Calculated properties

## HgGeO3 (space group R32), -1% biaxial strain in the (0001) plane
PET-MAD-S 1.6 (machine-learned potential) results
volume: 12 Å³ per atom

## cubic HgTe (space group #216)
PBE results
remark: doubtful
volume: 37 Å³ per atom
expt.: volume 33.85 Å³/atom (diffraction)

## ilmenite SnCdO3 (space group #148)
PET-OMAD-S+D3(BJ) (machine-learned potential) results
volume: 13 Å³ per atom

## TiHfSrBaO6 (space group #47)
r2SCAN results
volume: 13 Å³ per atom

## CaGe2 (calcium germanide) (space group #139)
LDA results
volume: 21 Å³ per atom

## SnHfO2S (space group P4/mmm)
SevenNet-0 (machine-learned potential) results
volume: 17 Å³ per atom

## ScGe2TaO6 (space group #25)
PBEsol results
volume: 13 Å³ per atom

## Ga2InAl5P2As6 (space group #6)
PET-MAD-S 1.6 (machine-learned potential) results
volume: 23 Å³ per atom

## AgAlO2 (space group I4mm), at 8 GPa
LDA results
volume: 12 Å³ per atom
expt.: AgAlO2 (P63/mmc) at ambient pressure: volume 11.09 Å³/atom (diffraction)

## PtSTe (space group #8)
PBE+D3(BJ) results
volume: 21 Å³ per atom

## ScPb2NbO6 (scandium lead niobium oxide) (space group #25)
PBE results
volume: 14 Å³ per atom

## GeSiCSn (space group #8)
PBE results
volume: 19 Å³ per atom

## ZrMoN2 (space group P-3m1), +1.5% biaxial strain in the (11-20) plane
PET-MAD-S 1.6 (machine-learned potential) results
volume: 11 Å³ per atom

## wurtzite AlP (space group #186), at 1 GPa
PBEsol results
volume: 20 Å³ per atom

## PbSnO2 (lead tin oxide) (space group #99)
rev-vdW-DF2 results
volume: 19 Å³ per atom

## SiC (space group #194)
PBEsol results
volume: 8 Å³ per atom
expt.: SiC (24-layer polytype, R3m): volume 10.37 Å³/atom (diffraction)

## PdSe2 (palladium selenide) (space group #205)
r2SCAN results
volume: 20 Å³ per atom
expt.: PdSe2 (Pbca): volume 21.20 Å³/atom (diffraction)

## Mo3Si5C8 (space group P3m1), -0.75% biaxial strain in the (0001) plane
r2SCAN results
volume: 11 Å³ per atom

## InBNAs (space group #156)
r2SCAN+rVV10 results
volume: 16 Å³ per atom

## Ti3V2N5 (space group R-3m), +1% uniaxial strain along [0001]
GFN1-xTB (tight binding) results
volume: 8 Å³ per atom

## NiCu5 (space group C2/m), -2.25% biaxial strain in the (001) plane
MS2 results
volume: 11 Å³ per atom

## Ag2AuBi (space group F-43m)
PET-MAD-S 1.6 (machine-learned potential) results
volume: 21 Å³ per atom

## CoNi6Cu (space group P4/mmm), +1.6% uniaxial strain along [001]
PBEsol results
volume: 11 Å³ per atom

## ZnSnAs2 (zinc tin arsenide) (space group #115)
PET-OMat-S (machine-learned potential) results
volume: 26 Å³ per atom
expt.: ZnSnAs2 (I-42d): volume 25.04 Å³/atom (diffraction)

## Na2InGa intermetallic (space group #216)
PBEsol results
volume: 22 Å³ per atom

## omega-Ta
EAM (force field) results
volume: 18 Å³ per atom
expt.: Ta (P-421m): volume 18.44 Å³/atom (295 K, diffraction)

## NiP (nickel phosphide) (space group #194)
PBEsol results
volume: 12 Å³ per atom
expt.: NiP (Pbca): volume 12.72 Å³/atom (diffraction)

## wurtzite SiGe
PET-MAD-S 1.6 (machine-learned potential) results
volume: 21 Å³ per atom

## RuGe (ruthenium germanide) (space group #221)
PBE results
volume: 14 Å³ per atom

## Ti5Fe4Sb4 (titanium iron antimonide) (space group #160)
PBE results
volume: 17 Å³ per atom

## Cu3VO4 (copper vanadium oxide) (space group #121), +3% uniaxial strain along [100]
MACE-MPA-0 (machine-learned potential) results
volume: 12 Å³ per atom

## MgPb2SeTe2 (space group #156), at 3 GPa
PBEsol+D3 results
volume: 27 Å³ per atom